{"formula": "Fe2 Ir1 O6", "sg": "P42/mnm", "xc": "r²SCAN+U", "theoretical bandgap energy [eV]": 0.00}
{"formula": "Cl2 F2 Hf1", "sg": "P2/c", "xc": "r²SCAN+rVV10", "theoretical bandgap energy [eV]": 5.04}
{"formula": "Ba2 Mg1 Sb2", "sg": "Ibam", "xc": "HSE", "theoretical bandgap energy [eV]": 1.17}
{"formula": "As1 La5 S4", "sg": "I4/mmm", "xc": "HSE", "theoretical bandgap energy [eV]": 0.00}
{"formula": "wurtzite GaSb", "experimental value": "GaSb (P63mc): band gap = 0.84 eV (nanostructure, monochromated valence EELS onset)", "xc": "HSE", "theoretical bandgap energy [eV]": 0.74}
{"formula": "CaCr3(P2O7)2", "sg": "P21/c", "xc": "HSE", "theoretical bandgap energy [eV]": 3.63}
{"formula": "C11H9Cl2N3O4", "sg": "P-1", "xc": "HSE", "theoretical bandgap energy [eV]": 2.06}
{"formula": "Br8 Rb1 Tc1 Tl2", "sg": "P2/m", "xc": "HSE", "theoretical bandgap energy [eV]": 0.39}
{"formula": "C16H11CdIN2O", "sg": "P-1", "xc": "HSE", "theoretical bandgap energy [eV]": 2.40}
{"formula": "F3 Fe1 In1", "sg": "I4/mcm", "xc": "HSE", "theoretical bandgap energy [eV]": 2.82}
{"formula": "Nb1 Te3", "sg": "Cmcm", "xc": "HSE", "theoretical bandgap energy [eV]": 0.00}
{"formula": "Ba2In2SnBi4", "sg": "C2/m", "xc": "HSE", "theoretical bandgap energy [eV]": 0.00}
{"formula": "1T-SnSe2", "sg": "P-3m1", "experimental value": "band gap = 1.02 eV", "xc": "HSE", "theoretical bandgap energy [eV]": 1.30}
{"formula": "Ca1 Cu1 Lu1 S1 Se2", "sg": "Cmcm", "xc": "HSE", "theoretical bandgap energy [eV]": 1.93}
{"formula": "Ac1 Ca2 S6 U1", "sg": "R3", "xc": "HSE", "theoretical bandgap energy [eV]": 2.76}
{"formula": "Eu2 O6 Ta1 Tm1", "sg": "C2/m", "xc": "HSE", "remark": "4f levels left out", "theoretical bandgap energy [eV]": 1.95}
{"formula": "C10H18N8S2", "sg": "C2/c", "xc": "HSE", "theoretical bandgap energy [eV]": 4.95}
{"formula": "As1 Mn3 O8", "sg": "P63mc", "xc": "HSE", "theoretical bandgap energy [eV]": 0.00}
{"formula": "Cs3 Pu1 S3", "sg": "P-1", "xc": "r²SCAN+rVV10", "theoretical bandgap energy [eV]": 0.74}
{"formula": "Br3 Co1 Rb1", "sg": "P63/mmc", "xc": "HSE", "theoretical bandgap energy [eV]": 3.71}
{"formula": "Fe1 Mg14 O16 Zn1", "sg": "Pmmm", "xc": "HSE", "theoretical bandgap energy [eV]": 3.55}
{"formula": "Cr1 Se3 Th1", "sg": "Pnma", "xc": "r²SCAN", "theoretical bandgap energy [eV]": 0.38}
{"formula": "B2 O6 Pu1 Rb2", "sg": "R-3m", "xc": "r²SCAN+U", "theoretical bandgap energy [eV]": 1.52}
{"formula": "K2 Np1 Pa1 S4", "sg": "P2/m", "xc": "r²SCAN+rVV10", "theoretical bandgap energy [eV]": 0.00}